Calculated properties

| Compound | Space group | Case | Functional | Remark | Highest optical phonon frequency at Γ [cm^-1] | observed |
|---|---|---|---|---|---|---|
| ordered Mg0.5Cd0.25Hg0.25Se | Pm | +1% isotropic strain within the (100) plane | r2SCAN | without LO-TO splitting | 291 | - |
| AlK2H5 | P4/mmm | - | r2SCAN | without LO-TO splitting | 1517 | - |
| Cd2SiTe4 | I-42m | - | PET-MAD-S 1.6+D3(BJ) (machine-learned potential) | without LO-TO splitting | 356 | - |
| PbO2 | I41/amd | +1.5% isotropic strain within the (100) plane | r2SCAN | without LO-TO splitting | 638 | unstrained PbO2 (P42/mnm): highest zone-centre phonon 653 cm⁻¹ (Raman) |